At the HSE06 hybrid DFT level, Au3Mg4 (I4/mmm) shows a volume per atom of 18.7 Å^3/atom.
At the PBEsol+D3(BJ) level, CuSi (P6_3/mmc) shows an average band velocity magnitude at EF of 8.071 10⁵ m/s and a structural energy difference relative to the Immm form of 451.3 meV/atom.
According to r2SCAN+D3(BJ), InGa3Al4Se8 (P3m1) has a volume per atom of 25.2 Å^3/atom.
According to rev-vdW-DF2, Bi3PS3Te3 (Pm) has a calculated E_gap of 0.15 eV.
At the DFT (PBEsol) level, BaCaAsBr (R-3m) shows a c33 of 33.57 GPa, a c44 of 22.93 GPa, a Voigt-Reuss-Hill Poisson ratio ν_VRH of 0.311, a vL (polycrystal) of 3.489 km s⁻¹, a transverse sound velocity vt of the polycrystalline aggregate of 1.826 km s⁻¹ and a Debye temperature ΘD from the average sound velocity of 188.5 K.
At the TPSS level, Co2NiAl3 (P3m1) shows a magnetic moment of 0.58 μ_B/atom.
According to DFT (PBEsol), TeS (P6_3/mmc) has a volume per atom of 22.0 Å^3/atom.
According to HSE06+D3, C7H6ClNO2 (P-1) (at 3 GPa) has a volume per atom of 9.1 Å^3/atom. In experiments on C7H6ClNO2 (P-1) at ambient pressure, the volume is 10.99 Å³/atom (293 K, diffraction).
At the DFT (PBEsol) level, Hf2MnCo3 (R-3m) (-1.5% (0001) biaxial strain, out-of-plane dimension fixed) shows a magnetic moment of 0.37 μ_B/atom.
At the r2SCAN meta-GGA level, Nb4TiC5 (R-3m) shows a density of states within about 0.2 eV of the Fermi energy of 0.293 states/eV per atom.
According to N12, Ru3Pt2PdNi6 (Pmm2) has a density of states within about 0.4 eV of the Fermi energy of 1.691 states/eV per atom.
According to SevenNet-0 (machine-learned potential), TaWIr6 (P-6m2) ((0001) plane strained biaxially by +1%) has an energy difference ΔE with respect to the unstrained lattice of 3.738 meV/atom and a ⟨σ∥⟩ (tension positive) of 3.908 GPa.
According to DFT (PBEsol), InAsS3Se (P1) has a calculated minimum direct band gap of 1.718 eV.
At the r2SCAN+D3(BJ) level, SbSe (Imm2) ((010) plane strained biaxially by -3%) shows a density of states within about 0.2 eV of the Fermi energy of 0.068 states/eV per atom, an energy difference ΔE with respect to the unstrained lattice of 21.69 meV/atom and a ⟨σ∥⟩ (tension positive) of -4.427 GPa.
According to r2SCAN meta-GGA, Ta2NbIr3Ga3 (Amm2) has a density of states within about 0.2 eV of the Fermi energy of 0.353 states/eV per atom.
According to DFT (PBEsol), LiBaBiICl5 (P1) has a volume per atom of 30.6 Å^3/atom.
According to DFT (PBEsol), NaGaGeSe4 (I-4) has an orientationally averaged effective hole mass (harmonic average) of 1.191 m0, a Hill-averaged shear modulus GH of 9.99 GPa, a Hill-averaged Young's modulus of 25.87 GPa, a c11 of 40.45 GPa and a c12 of 11.29 GPa.
According to HSE06 hybrid DFT, Ta3Co7NiAl (P3m1) has a density of states within about 0.4 eV of the Fermi energy of 0.383 states/eV per atom, a spin polarization P close to the Fermi level of -0.78 % and a maximum site-projected spin moment of 2.101 Bohr magnetons.
At the HSE06 hybrid DFT level, Mg2HgCdTe4 (P3m1) (on the lattice of Mg2HgZnTe4) shows an onset energy of strong light absorption (abs. coeff. 10/μm) of 3.165 eV, a reflectance at 589 nm of 21.48 %, a real refractive index (589 nm) of 2.700, an extinction coefficient k at 589 nm of 0.254, a real refractive index (193 nm) of 2.091 and an extinction coefficient k at 193 nm of 2.261.
At the PET-OMat-S (machine-learned potential) level, Ba2PbAl (R3m) shows a lowest q = 0 optical phonon frequency ν_opt (minus sign if imaginary) of 56.96 cm^-1.
At the PBE0 level, ScAg2BiS4 (P2/m) shows a calculated E_gap of 2.19 eV.
At the DFT-LDA level, MoCoGaC (P6_3mc) shows a calculated E_gap of 0.00 eV.
According to DFT (PBEsol), InAl3As2P2 (Pm) has a volume per atom of 22.8 Å^3/atom.
According to DFT (PBEsol), HfTaW2Si4C8 (Cm) has a density of states within about 0.4 eV of the Fermi energy of 0.328 states/eV per atom.